First-principles data

Within vdW-DF2, ordered Zr0.75Ti0.25S2 in R-3m is found to have an alloy formation enthalpy from the Fd-3m parent compounds TiS2 and ZrS2 of 8.923 meV atom⁻¹.
Zr2Fe2Al in C2/m was studied in PBEsol, where its near-Fermi-level density of states (DOS, window half-width ≈ 0.4 eV) equals 0.907 states/eV per atom.
Within HSE06, ZrAgGa2 in P4/mmm (+3% biaxial strain in the (001) plane, other dimensions held) is found to have a calculated VBM–CBM gap of 0.00 eV.
RuRh3Al4 in P4/mmm was studied in PET-OMAD-S (machine-learned potential), where its c44 equals 112.5 GPa, its Poisson's ratio (Hill) equals 0.265, its polycrystalline longitudinal sound velocity equals 6.409 km s⁻¹, its isotropic aggregate VS equals 3.624 km s⁻¹ and its Debye temperature (elastic) equals 509.1 K.
cubic BaPbO3 in Pm-3m was studied in rev-vdW-DF2, where its volume per atom equals 16.3 Å^3/atom. Experiment gives BaPbO3 (C2/m) a volume of 15.47 Å³/atom (diffraction).
In4GaPAs4 in R3m (+1.5% (0001) biaxial strain) was studied in PET-OMat-S (machine-learned potential), where its volume per atom equals 28.5 Å^3/atom.
Within optPBE-vdW, PrAuSn in P6_3mc (using the PrAuGe cell parameters) is found to have a calculated VBM–CBM gap of 0.00 eV.
SrMgHfPt2 in I-4m2 was studied in HSE06, where its c33 equals 138.6 GPa, its c44 equals 22.63 GPa, its Poisson's ratio (Hill) equals 0.347, its polycrystalline longitudinal sound velocity equals 3.559 km s⁻¹, its isotropic aggregate VS equals 1.724 km s⁻¹ and its Debye temperature (elastic) equals 204.0 K.
RuNi2Cu in P-6m2 (-0.75% [1-100] uniaxial strain) was studied in MACE-MPA-0 (machine-learned potential), where its strain energy equals 0.476 meV atom⁻¹ and its uniaxial tensile stress (negative in compression) equals -1.687 GPa.
Within r2SCAN, Mg3CdZn2O6 in P3m1 is found to have a volume per atom of 12.5 Å^3/atom.
MgZn4S4Se in R3m (+3% (0001) biaxial strain) was studied in PBEsol, where its volume per atom equals 21.3 Å^3/atom.
Within PBEsol, As3BN4 in P-43m (remark: without LO-TO splitting) is found to have a top zone-centre optical mode of 758 cm-1.
Ag3AuTeSe in R3 (+0.8% (0001) biaxial strain) was studied in PBEsol, where its calculated minimum direct energy gap equals 0.676 eV.
Within LDA, SbO2At in Cmcm is found to have a near-Fermi-level density of states (DOS, window half-width ≈ 0.2 eV) of 0.515 states/eV per atom.
Within PBEsol, Li7O2Cl3 in I4/mmm (under 3 GPa) is found to have a calculated minimum direct energy gap of 5.208 eV.
Within PBEsol, wurtzite-kesterite Ag2ZnSiS4 (+1.5% (010) biaxial strain) (remark: without LO-TO splitting) is found to have a top zone-centre optical mode of 500 cm-1.
BaSrRh4Ge2As2 in Amm2 was studied in r2SCAN, where its density equals 7.447 g/cc, its ⟨dNN⟩ equals 2.617 Å, its unit cell dimension a equals 5.794 Å, its length of lattice vector b equals 5.793 Å, its lattice parameter c equals 12.38 Å and its mean Ba–neighbor distance (20 nearest neighbors) equals 3.666 Å.
Within r2SCAN, Ca4Bi2O in I4/mmm is found to have a volume per atom of 26.4 Å^3/atom.
Within PBEsol, BaPdZn2 in R-3m is found to have a Debye temperature (elastic) of 184.5 K.
ordered Ba0.5Sr0.5O2 in Cmmm (+1% (100) biaxial strain) was studied in BEEF-vdW, where its strain energy equals 0.905 meV atom⁻¹ and its mean in-plane stress σ∥ (positive = tensile) equals 1.149 GPa.
K2CdSnS4 in C2 (-0.8% uniaxial strain along [010]) was studied in PBEsol, where its static k value equals 9.6.
Ga2Sb2Te5Se in Cm was studied in r2SCAN+D3(BJ) (remark: without LO-TO splitting), where its top zone-centre optical mode equals 254 cm-1.
Within PBEsol, SiC in Imm2 (+0.8% (100) biaxial strain) is found to have a frequency of the lowest Γ-point optical mode (negative values denote imaginary frequencies) of 248.1 cm-1, a directionally averaged lattice thermal conductivity κL at 300 K of 190.3 W m-1 K-1 and an average lattice thermal conductivity of the isotopically pure crystal at 300 K of 206.0 W m-1 K-1. In experiments on unstrained SiC (α, P63mc), the thermal conductivity is 490 W/(m K) (300 K).
Within r2SCAN, Cs2Cu2Cl2IBr in Amm2 (+3% [001] uniaxial strain) is found to have a strain energy of 1.308 meV atom⁻¹ and a uniaxial tensile stress (negative in compression) of 0.440 GPa.